Computed values

Crystal, Space group, System, lab value, Theory, Remark, Result
Y₂Sc₃(110), I4/mmm, 7.1-Å-thick slab, -, PBEsol, -, vacuum work function 3.0 eV
CdAs₂, I4₁22, "hafnium substitutional on cadmium (Hf_{Cd}), 1/8 substitution", -, r²SCAN, -, a-axis length 8.098 angstrom; unit cell dimension c 4.609 angstrom; avg. dopant–NN distance (4 neighbors) 2.650 angstrom; per-atom volume change ΔV/V0 -0.943 %
Au₆Cu₅In(001), P2/m, 6.6-Å-thick slab, -, HSE06, doubtful: it includes the strain energy of another functional's geometry, surface energy per unit area 1.1 J/m²
BaMg₂AgGa, I4mm, "strontium substitutional on barium (Sr_{Ba}), 1/5 substitution", -, PBEsol, -, N(E) within ~0.4 eV of EF 0.687 states/eV per atom
MgZn7SeTe7, Pmm2, -, -, PET-OMat-S (machine-learned potential), -, volume per atom 29 Å³/atom
Cd₃O₂S(010), Cc, 11.3-Å-thick slab, -, r2SCAN+rVV10, doubtful: it includes the strain energy of another functional's geometry, surface energy per unit area 0.8 J/m²
Ti₅C₃P₂, R-3m, "neutral hydrogen in an interstitial position (Hᵢ), supercell size: 40 atoms, reference: pure elements", -, LDA, doubtful: it includes the strain energy of another functional's geometry, ΔEf 0.2 eV
Ti₂RuAl₃, P6₃/mmc, "neutral hydrogen in an interstitial position (Hᵢ), 36-atom supercell", -, r2SCAN+SOC, -, N(E) within ~0.4 eV of EF 0.800 states/eV per atom
Hf4ZrTiN2, C2/m, -, -, PET-MAD-S 1.6 (machine-learned potential), -, volume per atom 17 Å³/atom
EuGa₄, I4/mmm, -, "a = 4.396, c = 10.661 Å (BaAl4-type tetragonal, 300 K, powder XRD)", PBEsol, -, a-axis length 4.332 angstrom; unit cell dimension c 10.44 angstrom; theoretical density 7.307 g/cc; mean NN distance 2.663 angstrom; shortest interatomic distance 2.435 angstrom
InB₄P₅, Cm, "neutral vacancy on the phosphorus sublattice (V_{P}) (next to 3 B), supercell size: 30 atoms, reference: pure elements", -, r²SCAN, -, ΔEf 1.7 eV
NaICl₂, R-3m, "tellurium substitutional on iodine (Te_{I}), 1/7 substitution", -, HSE06, -, calculated energy of the lowest unoccupied state relative to the highest occupied state 1.031 eV; net magnetic moment of the simulation cell (spin only) 1 Bohr magnetons; max. atomic spin moment ms 0.611 Bohr magnetons
BeZnTe₂(010), Pna2₁, 12.4-Å-thick slab, -, HSE12, -, calculated band-gap energy 3.1 eV
SrRhAs, P6₃/mmc, -, -, TM, doubtful: it includes the strain energy of another functional's geometry, E_form -0.8 eV per atom
V₃Mo₈, C2/m, "chromium substitutional on vanadium (Cr_{V}) (site 2 of 2), 1/9 substitution", -, r²SCAN, -, energy of substitution 0.9 eV
In₂AlAs₃(10-10), P-3m1, 13.6-Å-thick slab, -, PBEsol, -, vacuum work function 4.4 eV
MgHgZnSe₃, P3m1, "thallium substitutional on mercury (Tl_{Hg}), 1/4 substitution", -, HSE06, doubtful: it includes the strain energy of another functional's geometry, energy of substitution 0.8 eV
In₅Te₂Se₂S, R3m, -, -, PBEsol, -, minimum optical phonon frequency ω_min at the Γ point (imaginary modes negative) 35.01 1/cm
Ca₅Ge₃H, Fmmm, "silicon substitutional on germanium (Si_{Ge}) (9-fold site), 1/12 substitution", -, HSE06, -, N(E) within ~0.4 eV of EF 0.414 states/eV per atom
Pd₅CuIn₂, Pbam, "platinum substitutional on copper (Pt_{Cu}), 1/4 substitution", -, LDA, -, N(E) within ~0.4 eV of EF 0.564 states/eV per atom
SnPtSSe₃, Cm, "nanosheet, 1 ML", -, TASK, -, calculated band-gap energy 1.4 eV
MgSc₂Sn, P4/mmm, -, -, r²SCAN, -, a-axis length 4.539 angstrom; unit cell dimension c 4.310 angstrom
RhBiS₂, R-3m, "chlorine substitutional on sulfur (Cl_{S}), 1/14 substitution", -, optPBE-vdW, -, energy of substitution 0.0 eV
AlB2-type YB₂, P6/mmm, -, -, r²SCAN, -, N(E) within ~0.4 eV of EF 0.288 states/eV per atom
SrCdNi₆O₈, Pm-3, -, -, PBEsol, -, volume per atom 10 Å³/atom
TaCo₂B₄(001), Immm, 12.4-Å-thick slab, -, r²SCAN, -, vacuum work function 5.0 eV
CuTiGe(100), I4/mmm, 10.8-Å-thick slab, -, HSE12, -, calculated band-gap energy 0.0 eV
Zr₅NbB₃C₂, C2/m, -, -, MACE-MPA-0 (machine-learned potential), -, polycrystalline transverse sound velocity 4.189 km/s; Debye temperature ΘD from the average sound velocity 564.1 K
TiV4Mo, Cmmm, -, -, r²SCAN, -, theoretical density 6.780 g/cc; mean NN distance 2.558 angstrom; a-axis length 4.289 angstrom; lattice parameter b 12.98 angstrom; unit cell dimension c 3.057 angstrom; mean V–neighbor distance (8 nearest neighbors) 2.629 angstrom
BaCaZnSb₂, Cmc2₁, "neutral zinc on the calcium site (Zn_{Ca}), supercell size: 30 atoms, reference: pure elements", -, PET-OMAD-S (machine-learned potential), -, ΔEf 2.6 eV
AgNi₅Se₈, I-4m2, "neutral selenium on the nickel site (Se_{Ni}) (4-fold site), 28-atom supercell", -, LDA, -, N(E) within ~0.4 eV of EF 0.590 states/eV per atom
SrWO₄, C2/c, "rhenium substitutional on tungsten (Re_{W}), 1/4 substitution", -, HSE06, -, energy of substitution 3.1 eV